Computed values

| compound | symmetry | system | functional | remark | computed bandgap energy [eV] | measured |
|---|---|---|---|---|---|---|
| YGeTaO6 | P312, #149 | biaxial ε∥ = -3%, (0001) plane | N12 | - | 4.0 | - |
| InS | Pnnm, #58 | -3% uniaxial strain parallel to [100] | DD-RSH-CAM | - | 2.4 | unstrained InS (Pnnm): band gap 1.9 eV (single crystal, 300 K, optical measurements) |
| Na2YAsO4 | P2/m | - | DD-PBE0 | - | 2.8 | - |
| Mg3Cd2Se5 | I-4m2, #119 | - | evGW@r²SCAN | - | 3.0 | - |
| α-tetrathiafulvalene (C6H4S4) | - | P = 0.5 GPa | HSE06+D3(BJ) | - | 2.1 | - |
| B-Ta2O5 | - | +1.5% uniaxial strain parallel to [100] | DFT-HSE06 | - | 4.5 | Ta2O5 (phase not stated): band gap 4.0 eV (n-type) |
| SnF4 | I-43m, #217 | - | DFT (LDA) | - | 2.0 | - |
| In12NiCo3 | Amm2, #38 | - | AM05 | - | 0.0 | - |
| C5FeO5 | C2/c, #15 | P = 6 GPa | M06-SX | - | 5.0 | - |
| CdAg4La5 | P4/mmm, #123 | - | DFT-HSE06 | - | 0.0 | - |
| RuLuSr2O6 | P4/mmm, #123 | - | PBEsol+DMFT | not the ground state | 0.0 | - |
| Cd5V4O12 | C2/c, #15 | - | DFT-HSE06 | - | 1.6 | - |
| AlZn2V5 | I4/mmm, #139 | - | DFT-r2SCAN | - | 0.0 | - |
| HgPdF6 | R-3, #148 | - | DFT-HSE06 | - | 3.4 | - |
| Ga2CS | I-42d, #122 | - | HSEsol | - | 2.4 | - |
| ZnHgSn2S4 | Cm, #8 | - | DFT-HSE06 | - | 1.1 | - |
| ZnLu2Ge2 | Immm, #71 | - | WC | - | 0.0 | - |
| SnC6Si | Amm2, #38 | -2% uniaxial strain parallel to [010] | DFT-HSE06 | - | 0.0 | - |
| RuW2 | P-3m1, #164 | at the lattice parameters of V2Ru | DFT-HSE06 | - | 0.0 | - |
| RhRu | Pmma, #51 | - | DFT-r2SCAN | - | 0.0 | - |
| Zr2S2SeTe | Pm, #6 | - | DFT-HSE06 | - | 0.7 | - |
| TeSO4 | C2/c, #15 | - | RS-DDH | - | 5.4 | - |
| Sn2SSe | P-4m2, #115 | - | DFT-HSE06 | - | 0.0 | - |
| FePt | R-3m, #166 | - | DFT (LDA) | - | 0.0 | FePt (P4/mmm): band gap 0 eV (metallic, no gap) |
| AgCo7Ta4 | R-3m, #166 | -2% uniaxial strain parallel to [1-100] | DFT-PBEsol | - | 0.0 | - |
| RuNb5 | P4/mmm, #123 | biaxial ε∥ = +2%, (001) plane | r²SCAN+rVV10 | - | 0.0 | - |
| Mg7S5Se2 | R-3m, #166 | biaxial ε∥ = -0.8%, (0001) plane | mBJ | - | 3.0 | - |
| GaCuCl3Br | P1, #1 | - | DD-PBE0 | - | 4.8 | - |
| Rh3Li2NaS6 | R-3, #148 | - | PBEsol+DMFT | - | 1.3 | - |
| Sc6Ru4FeCo | P4/mmm | +2% uniaxial strain along [100] | PBEsol+SOC | - | 0.0 | - |
| Li7Au3 | C2/m, #12 | at the lattice parameters of Au3Ag7 | DFT-PBEsol | - | 0.0 | - |
| MnLaP2 | R-3m, #166 | - | optB88-vdW | - | 0.0 | - |